Calculated properties

formula	symmetry	case	functional	remark	volume per atom [Å³/atom]	lab value
NbMo3S7Se	Pm	-	GFN1-xTB (tight binding)	doubtful: it relaxed to a cell whose proportions differ from the given one's by over 8%	17	-
tetragonal Pb4CCl4	I4/mmm, No. 139	-	PET-OMAD-S (machine-learned potential)	-	24	-
monoclinic Cu2IrNiCo4	P2/m, No. 10	-	r2SCAN	-	12	-
monoclinic AlGa6P2As5	Cm, No. 8	-1% [100] uniaxial strain	GFN1-xTB (tight binding)	-	23	-
trigonal Zn5SnS6	P3m1, No. 156	-	MACE-MPA-0+D3(BJ) (machine-learned potential)	-	21	-
tetragonal Nb2TaPO10	P-4, No. 81	-	PET-OMat-S+D3(BJ) (machine-learned potential)	-	13	-
orthorhombic SbB3N4	Pmm2, No. 25	-	PBE+D3(BJ)	-	13	-
WS2	P-3m1	-	GFN1-xTB (tight binding)	-	16	WS2 (R3m): volume = 17.74 Å³/atom (diffraction)
cubic NiCoSi	F-43m, No. 216	-	PBEsol	-	12	-
rhombohedral AgLi4Cl5	R-3m, No. 166	+2% [11-20] uniaxial strain	LDA	-	17	-
trigonal SnGe6C	P3m1, No. 156	-	GFN1-xTB (tight binding)	-	22	-
monoclinic NiPd2IrSi4	Pm, No. 6	-	PBE	-	14	-
rhombohedral Ge2Si3C3Sn2	R3m, No. 160	(0001) in-plane biaxial strain of +0.8%	PBE	-	17	-
cubic Hf2LaNaO6	Fm-3m, No. 225	-	MACE-MPA-0 (machine-learned potential)	-	14	-
orthorhombic Ti2WZrO8	Pmmm, No. 47	-	PBEsol	-	11	-
trigonal MoTiSTe3	P3m1, No. 156	-0.75% [0001] uniaxial strain	LDA	-	23	-
rhombohedral W2Ba3O9	R-3c, No. 167	-	LDA	-	14	volume = 14.80 Å³/atom (diffraction)
hexagonal FeHfGe	P-62m, No. 189	(10-10) in-plane biaxial strain of -3%	PET-MAD-S 1.6 (machine-learned potential)	-	14	-
Mn2ZrGeO6	R3	-	rigid-ion Morse (force field)	-	11	-
rhombohedral Sn2VGa	R3m, No. 160	-	rev-vdW-DF2	-	21	-
CeZrNi4	F-43m	-3% biaxial strain in the (001) plane	PET-OMat-S (machine-learned potential)	-	14	-
alpha-cristobalite SiO2	-	(001) in-plane biaxial strain of -1.5%	non-SCC DFTB (tight binding)	-	13	unstrained SiO2 (P41212): volume = 14.27 Å³/atom (296 K, diffraction)
tetragonal AlGa2Y2N5	I4mm, No. 107	-	PBE	-	12	-
face-centered cubic Ir	-	(111) in-plane biaxial strain of -0.75%	PBE	-	14	unstrained Ir (Fm-3m): volume = 14.15 Å³/atom (diffraction)
ZrNb2TaSi8	C222	+2.4% biaxial strain in the (001) plane	r2SCAN	-	16	-
alpha-Bi2Mg3	P-3m1, No. 164	-	PET-MAD-S 1.6 (machine-learned potential)	-	28	-
trigonal Zn3SSeTe	P3m1, No. 156	-	Stillinger-Weber (force field)	-	24	-
orthorhombic InAgSeS	I212121, No. 24	(010) in-plane biaxial strain of -1%	PBE	-	27	-
CrReO6	P4/mmm	-	PBE	-	13	-
Mg4Zn3O7	C2/m	C2/m order with 43% unlike pairs	PBEsol	-	10	-
cubic GeSe	-	under an applied pressure of 1 GPa	WC	-	21	GeSe (Pnma) at ambient pressure: volume = 22.57 Å³/atom (diffraction)
CuIn	P4/mmm	started as P4/mmm	PET-OMAD-S (machine-learned potential)	-	17	-